Calculated properties

HfNb3O8 [Immm] was studied in LAK, where its DOS near E_F (about ±0.4 eV) equals 0.374 states/eV per atom. Within LDA, Ba3Au2 [R-3, rhombohedral] (ε_biax = -2% in the (0001) plane) is found to have a DOS near E_F (about ±0.4 eV) of 0.844 states/eV per atom. NbTi5O12 [C2/m, monoclinic] (ε_biax = -1.6% in the (001) plane) was studied in PBE (remark: doubtful: the average over energy may be far from the value at the Fermi level itself, and can even change the other way), where its DOS near E_F (about ±0.4 eV) equals 0.276 states/eV per atom. WTiS4 [Imma, orthorhombic] (under 15 GPa pressure) was studied in GFN1-xTB (tight binding), where its DOS near E_F (about ±0.4 eV) equals 0.738 states/eV per atom. fcc Co (FM ordering) was studied in PBEsol, where its DOS near E_F (about ±0.4 eV) equals 1.138 states/eV per atom, its spin polarization near E_F equals -61.98 % and its maximum atom-resolved spin moment equals 1.630 Bohr magnetons. Experimentally, Co (cubic close-packed (fcc), nanocrystalline, Fm-3m) has an ordered moment of 1.8 μB (film, 21.6 nm, for Co, 300 K, SQUID magnetometry). ZrTa3Si4 [Cmc2_1, orthorhombic] was studied in r2SCAN, where its DOS near E_F (about ±0.4 eV) equals 0.470 states/eV per atom. TiTaNbN3 [Pmm2, orthorhombic] (ε_[001] = -1%, uniaxial) was studied in LDA, where its DOS near E_F (about ±0.4 eV) equals 0.430 states/eV per atom. Within PBE+D3(BJ), TaNBr [P-3m1] is found to have a DOS near E_F (about ±0.4 eV) of 0.522 states/eV per atom. Within r2SCAN, Sc7Cl10 [C2/m] (-1% biaxial strain in the (001) plane) is found to have a DOS near E_F (about ±0.4 eV) of 0.449 states/eV per atom. Within vdW-DF-C09, TaMo2ReS8 [Pmm2, orthorhombic] (ε_biax = -1.5% in the (010) plane) is found to have a DOS near E_F (about ±0.4 eV) of 0.390 states/eV per atom. Within WC, Hf3CN2 [C2/m, monoclinic] (ε_biax = -3% in the (001) plane) is found to have a DOS near E_F (about ±0.4 eV) of 0.243 states/eV per atom. Within r2SCAN+rVV10, LiF2 [Cmce, orthorhombic] is found to have a DOS near E_F (about ±0.4 eV) of 0.153 states/eV per atom and a highest Γ-point phonon frequency of the simulation cell of 494.0 cm-1.